First-principles data

Within r²SCAN, chromium germanide (Cr7Ge) (Pm-3, #200) is found to have an E_form of 0.26 eV atom⁻¹.
YHfNO2 (I212121, #24) (P = 5 GPa) was studied in HSE06+BSE, where its n(589 nm) with excitonic effects equals 2.396.
Within PET-OMat-S (machine-learned potential), Ni3Zn2PtCu9 intermetallic (Cm, #8) is found to have a Voigt–Reuss–Hill shear modulus of 52.57 GPa, a modulus of elasticity (Hill average) of 141.5 GPa, a Poisson's ratio (Voigt–Reuss–Hill average) of 0.346, a longitudinal wave velocity of the polycrystalline aggregate of 4.772 km/s, a polycrystalline transverse sound velocity of 2.317 km/s and an elastic Debye temperature θ_D of 337.3 K.
Ag2HfTeO6 (Fm-3m, #225) was studied in GGA-PBEsol, where its electron band mass equals 0.29 m_0.
MnBSn (P21/m, #11) was studied in r2SCAN+rVV10, where its D(E) averaged from about 0.2 eV below to about 0.2 eV above E_F equals 0.386 states/eV per atom.
magnesium indium fluoride (MgInF5) (Immm, #71) was studied in GGA-PBEsol, where its E_onset (α = 10 μm⁻¹) equals 5.154 eV, its power reflection coefficient at 589 nm equals 3.990 %, its 589 nm refractive index equals 1.499, its optical constant k at λ = 589 nm equals 0.000, its 193 nm refractive index equals 1.552 and its optical constant k at λ = 193 nm equals 0.238.
Within LDA, strontium magnesium antimonide (Sr3Mg2Sb4) (C2/m, #12) (remark: doubtful: it includes the strain energy of another functional's geometry) is found to have an E_form of -0.89 eV atom⁻¹.
zirconium tin platinum telluride (ZrSnPtTe6) (Cm, #8) was studied in r²SCAN, where its E_form equals -0.51 eV atom⁻¹.
LiVTe2 (P-6m2) was studied in r²SCAN, where its average volume per atom equals 22.1 Å³ per atom.
Within PBEsol+U+SOC, SrPd5 intermetallic (F-43m, #216) is found to have a computed E_g of 0.00 eV.
Within GGA-PBEsol, W2MoSiC4 (P3m1, #156) (P3m1 ordering, 10% unlike pairs) is found to have a D(E) averaged from about 0.4 eV below to about 0.4 eV above E_F of 0.508 states/eV per atom and an energy measured from that of the P3m1 ordering with an unlike-pair fraction of 20% of -34.74 meV atom⁻¹.
MoAl5 intermetallic (R-3c, #167) was studied in r²SCAN, where its average volume per atom equals 15.2 Å³ per atom. When it is measured, the volume is 15.47 Å³/atom (diffraction).
SbGa2NAs2 (Imm2, #44) was studied in r2SCAN+D3(BJ), where its D(E) averaged from about 0.2 eV below to about 0.2 eV above E_F equals 0.288 states/eV per atom.
Within GGA-PBEsol, NbIr2Al5 intermetallic (I4/mmm, #139) is found to have a minimum optical phonon frequency ω_min at the Γ point (imaginary modes negative) of 109.7 1/cm.
Within SCAN+rVV10, Sr4PBiS (I4mm, #107) is found to have an average volume per atom of 34.9 Å³ per atom.
Within GGA-PBEsol, MnFe3Ni12 (P4/mmm) (+1% uniaxial strain along [110], other dimensions held) is found to have a D(E) averaged from about 0.4 eV below to about 0.4 eV above E_F of 0.843 states/eV per atom, a spin polarization near the Fermi level of -39.36 %, a maximum local spin moment of 3.239 μB, a total energy per atom referenced to zero strain of 1.270 meV atom⁻¹ and a uniaxial stress (tension positive) of 3.764 GPa.
FeCo4Pd2Pt3 intermetallic (Pmm2, #25) (P = 10 GPa) was studied in vdW-DF2, where its magnetic moment equals 1.14 Bohr magnetons per atom.
Within rev-vdW-DF2, niobium tungsten molybdenum sulfide (NbW2MoS8) (P3m1, #156) (uniaxially strained by -2.4% along [1-100]) is found to have a D(E) averaged from about 0.4 eV below to about 0.4 eV above E_F of 0.203 states/eV per atom.
manganese telluride (MnTe2) (Cmce, #64) ((001) biaxial strain, ε = +1.6%) was studied in rev-vdW-DF2, where its D(E) averaged from about 0.2 eV below to about 0.2 eV above E_F equals 0.748 states/eV per atom, its spin polarization near the Fermi level equals -15.91 %, its maximum local spin moment equals 2.992 μB, its M_orb for the most magnetic atomic species equals 0.075 μB, its total energy per atom referenced to zero strain equals 1.684 meV atom⁻¹ and its mean in-plane stress (negative in compression) equals 0.628 GPa. When unstrained MnTe2 (Pa-3) is measured, the ordered moment is 4.28 μB (for Mn, at 4 K).
Within r²SCAN, FeCo4Pt intermetallic (P6/mmm, #191) is found to have an average volume per atom of 11.9 Å³ per atom.
lead cadmium tin sulfide (Pb2CdSnS4) (P4mm, #99) ((001) biaxial strain, ε = +0.5%) was studied in PET-OMat-S (machine-learned potential), where its average volume per atom equals 25.4 Å³ per atom.
zirconium tantalum boride (ZrTa5B6) (C2/m, #12) ((001) biaxial strain, ε = +1%) was studied in SG4, where its average volume per atom equals 12.4 Å³ per atom.
TiCo6Ge6 (P6/mmm) (-1.5% uniaxial strain along [0001]) was studied in HSE, where its computed E_g equals 0.00 eV.
Within GGA-PBEsol, Mo4AuGeC2 (P-6m2, #187) (uniaxially strained by -1.6% along [11-20]) is found to have a D(E) averaged from about 0.2 eV below to about 0.2 eV above E_F of 0.588 states/eV per atom, a total energy per atom referenced to zero strain of 2.759 meV atom⁻¹ and a uniaxial stress (tension positive) of -4.080 GPa.